Computed values

Task: estimate the GGA-PBE result for trigonal V4CN3 [P3m1] (pressure: 4.5 GPa).
Answer: computed band gap 0.00 eV

Task: estimate the GGA-PBEsol result for tetragonal ordered SrHf0.5Ti0.5O3 [I4/m] (with the lattice vectors of Sr2HfZrO6).
Answer: average nearest-neighbour interatomic distance 2.155 Å and mean Ti-site bond distance (CN = 6) 2.007 Å

Q: What does GGA-PBEsol give for monoclinic ScCu3In2O6 [C2/m] ((001) biaxial strain, ε = -0.8%)?
A: The lattice constant a is 5.639 Å, the unit-cell edge length b is 9.769 Å, the c-axis lattice parameter is 6.063 Å, the crystal density is 5.869 g/cm3, the average nearest-neighbour interatomic distance is 1.906 Å and the shortest bond length from O to its first coordination sphere is 1.822 Å.

Task: estimate the GGA-PBE result for orthorhombic MgSiO3 (magnesium metasilicate) [Ibam].
Answer: electron effective mass m* 0.50 mₑ

Task: estimate the GGA-PBE result for trigonal NaAgBr2 [P3m1] (with the lattice vectors of NaAgCl2).
Answer: computed smallest direct gap 1.862 eV

Q: What does PW91 give for trigonal ordered CdS0.125Se0.5Te0.375 [P3m1] (remark: doubtful: it includes the strain energy of another functional's geometry)?
A: The formation enthalpy is -0.55 eV/atom.

Q: What does GGA-PBEsol give for orthorhombic InGa2As2Sb [Imm2] (remark: without LO-TO splitting)?
A: The top zone-centre optical mode is 255 cm^-1.

Q: What does GGA-PBE give for hexagonal ordered MnSe0.5Te0.5 [P-6m2] ((0001) biaxial strain, ε = -0.8%)?
A: The net magnetic moment μ is 0.00 Bohr magnetons per atom.

Q: What does PW91 give for tetragonal Sr2HfNbO6 [I4/m]?
A: The formation enthalpy is -3.21 eV/atom.

Task: estimate the PBE+D3 result for high tridymite (silicon dioxide) ((0001) biaxial strain, ε = +2.4%).
Answer: computed smallest direct gap 5.177 eV
In experiments on unstrained SiO2 (P42/mnm), the optical gap is 8.75 eV (single crystal, 290 K, optical absorption threshold).

Task: estimate the PET-OMat-S (machine-learned potential) result for orthorhombic ordered Mg0.25Cd0.75S [Amm2] (-3% strain applied along the [001] axis).
Answer: E_strained − E_unstrained 1.942 meV atom⁻¹ and tension-positive uniaxial stress -0.780 GPa

Task: estimate the LDA result for cubic MoNi2Sn [Fm-3m].
Answer: net magnetic moment μ 0.13 Bohr magnetons per atom